{"formula": "ordered Mg0.5Zn0.5Te", "sg": "P3m1", "case": "(11-20) plane strained biaxially by +4.5%, remaining dimensions unchanged", "xc": "DFT (PBEsol)", "softest optical mode frequency at q = 0 (negative if unstable) [1/cm]": 40.78}
{"formula": "vacancy-ordered double perovskite caesium hexachloroplatinate", "sg": "Fm-3m", "case": "-0.75% isotropic strain within the (001) plane", "xc": "DFT (PBEsol)", "softest optical mode frequency at q = 0 (negative if unstable) [1/cm]": 49.11, "⟨ε_∞⟩": 3.274, "isotropically averaged refractive index n(λ → ∞)": 1.810, "measured": "Cs2PtCl6 (Fm-3m): refractive index 1.757 (on a powder)"}
{"formula": "AuCuSnBi", "sg": "P3m1", "case": "+2% biaxial strain in the (11-20) plane, other dimensions held", "xc": "DFT (PBE)", "softest optical mode frequency at q = 0 (negative if unstable) [1/cm]": 59.55}
{"formula": "NbVCN", "sg": "P3m1", "xc": "PET-OMat-S (machine-learned potential)", "softest optical mode frequency at q = 0 (negative if unstable) [1/cm]": 185.8}